Computed values

Cd3 Mg4 O7 [No. 44], -1% uniaxial strain along [010] by r²SCAN => mean atomic volume 14 Å³/atom
zinc-blende mercury telluride by r²SCAN+D4 (remark: doubtful: it includes the strain energy of another functional's geometry) => formation energy from the elements -0.2 eV/atom; vs observed: formation enthalpy = -7.6 kcal/mol (298 K)
F6 Li1 Mg2 Na1 [No. 38], +1% biaxial strain in the (100) plane by r²SCAN => lattice constant a 7.224 Å, b-axis lattice constant 2.968 Å, lattice parameter c 9.698 Å, ρ_calc 3.075 g cm⁻³, ⟨d_NN⟩ 2.004 Å, shortest Li–neighbor distance in the first coordination shell 1.976 Å
Mo3 N4 Nb1 [No. 187], +1% biaxial strain in the (10-10) plane by GGA-PBEsol => mean atomic volume 10 Å³/atom
Si8C5Ge3 [Cm], +2.4% uniaxial strain along [001] by r²SCAN => density of electronic states g(E) within roughly 0.4 eV on either side of the Fermi level 0.111 states/eV per atom, strain energy E_s 5.237 meV per atom, σ_uniaxial (tensile > 0) 5.182 GPa
Hf3 N8 Zr5 [No. 187], P-6m2 order with 38% unlike pairs by LDA => formation energy from the elements -2.2 eV/atom
Al4 Ga1 N6 Y1 [No. 8], +0.5% biaxial strain in the (001) plane by PBE0@PBE => calculated VBM–CBM gap 4.6 eV
Ir4 Pd1 Si1 [No. 187] by WC => density of electronic states g(E) within roughly 0.2 eV on either side of the Fermi level 0.856 states/eV per atom
Ga1 In1 S1 Se1 [No. 187], +2% biaxial strain in the (0001) plane, other dimensions held by PET-MAD-S 1.6+D3(BJ) (machine-learned potential) => strain energy E_s 6.969 meV per atom, average in-plane stress (tensile positive) 2.132 GPa
CaHfAu8Sb4 [C2/m] by vdW-DF => formation energy from the elements -0.1 eV/atom
Sc2InAlN4 [Cmmm], +2% uniaxial strain along [100], other dimensions held by GGA-PBE => ⟨d_NN⟩ 2.195 Å, shortest In–neighbor distance in the first coordination shell 2.309 Å, maximum first-shell In–neighbour separation r_max 2.389 Å
Cd1 Mg3 [No. 221], +2.4% uniaxial strain along [001], other dimensions held by PBEsol+SOC => density of electronic states g(E) within roughly 0.2 eV on either side of the Fermi level 0.421 states/eV per atom, average Fermi velocity 10.29 10⁵ m/s
Ag3 Li1 O2 [No. 72], +2.25% shear strain between [010] and [001] by GGA-PBEsol => ⟨d_NN⟩ 2.048 Å, shortest Ag–neighbor distance in the first coordination shell 2.091 Å, maximum first-shell Ag–neighbour separation r_max 2.115 Å
C3 Ge1 O8 [No. 5] by GGA-PBEsol => ρ_calc 3.698 g cm⁻³, ⟨d_NN⟩ 1.403 Å, lattice constant a 5.908 Å, b-axis lattice constant 5.896 Å, lattice parameter c 6.102 Å, angle between the a and c axes of the conventional cell 90.27 °
Ga1 In1 S2 [No. 23] by SevenNet-l3i5 (machine-learned potential) (remark: without LO-TO splitting) => ω_max(Γ) 338 cm^-1
Si3P4 [P63/m] by GGA-PBE => mean atomic volume 22 Å³/atom
Fe3Ir4In [Pmmm] by GGA-PBE => DOS at E_F 1.011 states/eV per atom, spin polarization near E_F -53.16 %, highest spin moment of any atom 3.099 Bohr magnetons
O6 Sn1 Sr2 Zr1 [No. 123] by WC => calculated VBM–CBM gap 3.6 eV
costibite cobalt antimony sulfide [No. 31], -3% biaxial strain in the (100) plane, other dimensions held by optB88-vdW => calculated VBM–CBM gap 0.0 eV; vs observed: unstrained CoSbS (Pbca): band gap = 0.62 eV (single crystal, 10 K, absorption edge in optical conductivity)
As1 Ni6 P3 Sc1 [No. 174], on the lattice of ScRh6AsP3 by SCAN => density of electronic states g(E) within roughly 0.4 eV on either side of the Fermi level 0.649 states/eV per atom
C2 Nb1 Si2 Ti3 [No. 25] by PET-OMAD-S (machine-learned potential) => lowest optical phonon frequency at Γ (imaginary shown as negative) 100.8 cm^-1
Br1 Cd2 Cl3 [No. 187] by GGA-PBEsol => formation energy from the elements -0.9 eV/atom
Ga1 N3 Sc1 Y1 [No. 156], on the lattice of YScInN3 by HSE03 => calculated VBM–CBM gap 1.8 eV
GeZnSSe [Pmm2] by PET-MAD-S 1.6 (machine-learned potential) => mean atomic volume 21 Å³/atom
Mg2 N4 Si1 Sn1 [No. 82], +1.6% uniaxial strain along [001] by GGA-PBEsol => calculated VBM–CBM gap 1.9 eV
Ge1 Si7 [No. 38] by rSCAN => directionally averaged hole effective mass (harmonic mean) 0.202 m_0
hafnium silicate (HfSiO4) [No. 65] by revPBE => calculated VBM–CBM gap 1.8 eV; vs observed: HfSiO4 (amorphous): band gap = 6.0 eV
Fe3 S1 Se2 [No. 187] by GGA-PBE => formation energy from the elements -0.1 eV/atom
C2 Ge5 Pb1 [No. 156] by GFN1-xTB (tight binding) => lowest optical phonon frequency at Γ (imaginary shown as negative) -492.5 cm^-1
Al4 Co1 Rh1 Ta2 [No. 166], at 12 GPa by WC => magnetic moment per atom 0.5 μB/atom
Zn2SSe [P3m1] by GW (G₀W₀@PBE) => calculated direct gap E_g,dir 2.693 eV
Mn2 O6 Ti1 V1 [No. 2] by PBE+U => highest spin moment of any atom 4.600 Bohr magnetons